{"compound": "LaScTa2O8", "space_group": "Cm", "method": "GGA-PBEsol", "calculated energy gap [eV]": 3.4}
{"compound": "GeScSbSe4", "system": "atomically thin sheet, bilayer, parallel stacking, Se over Se", "method": "LDA", "remark": "doubtful: the gap is so narrow that the bands may be crossed or inverted", "calculated energy gap [eV]": 0.1}
{"compound": "YNbO4", "space_group": "P21", "method": "PBE0@PBE", "calculated energy gap [eV]": 5.6, "experiment": "YNbO4 (C2/c): band gap = 4.1 eV (powder, absorption edge and luminescence excitation)"}
{"compound": "CuAu-type Ga0.5In0.5P", "method": "HSE06@PBE", "calculated energy gap [eV]": 1.5, "experiment": "Ga0.5In0.5P (alloy): band gap = 1.99 eV (13 K, direct)"}